Formula	Symmetry	System	Method	Remark	Result	expt.
moncheite (PtTe2)	-	ε_[0001] = +1%, uniaxial	LDA+SOC	-	mean density of states in a window of roughly ±0.2 eV centred on EF 0.465 states/eV per atom; ⟨vF⟩ 5.310 10⁵ m/s	-
hexagonal-diamond Ge	-	-	Tersoff (force field)	-	V/N 23 Å³/atom	Ge (Fd-3m): volume 22.63 Å³/atom (298 K, diffraction)
monoclinic Ta3VSe10	Pm, monoclinic	-	PET-MAD-S 1.6 (machine-learned potential)	without LO-TO splitting	top zone-centre optical mode 280 1/cm	-
tetragonal ordered GaP0.25As0.75	I-42m, tetragonal	-	DFT (PBE)	-	directional harmonic mean hole mass ⟨1/mh*⟩⁻¹ 0.080 mₑ	-
monoclinic Ti3VO8	Cm, monoclinic	under biaxial strain of +1% in the (001) plane	DFT (PBEsol)	-	V/N 12 Å³/atom	-
cubic CsSnBr3	Pm-3m	+0.5% biaxial strain in the (110) plane	DFT (PBEsol)	doubtful: the gap is so narrow that the bands may be inverted	directional harmonic mean hole mass ⟨1/mh*⟩⁻¹ 0.028 mₑ	-
BiSeCl	Pnma	-	MACE-MPA-0+D3(BJ) (machine-learned potential)	-	V/N 28 Å³/atom	-
Mn2FeCo	Pmmm	-	DFT-LDA	-	E_f 0.1 eV per atom	-
Zr3V2MnB6	Immm	-	DFT (PBE)	-	maximum site-projected spin moment 2.070 Bohr magnetons	-
In7AlN8	Pm	+1% biaxial strain in the (001) plane	r2SCAN meta-GGA	-	largest In–ligand distance in the first coordination shell 2.276 Å; relative change in the (001) interplanar spacing -0.743 %	-
trigonal ZnAl2SiO6	P-3m1, trigonal	-	PBE+D3(BJ)	-	electron effective mass m* 0.43 mₑ	-
rhombohedral Hf2Zr2CN3	R-3m, rhombohedral	-	WC	-	mean density of states in a window of roughly ±0.2 eV centred on EF 0.294 states/eV per atom	-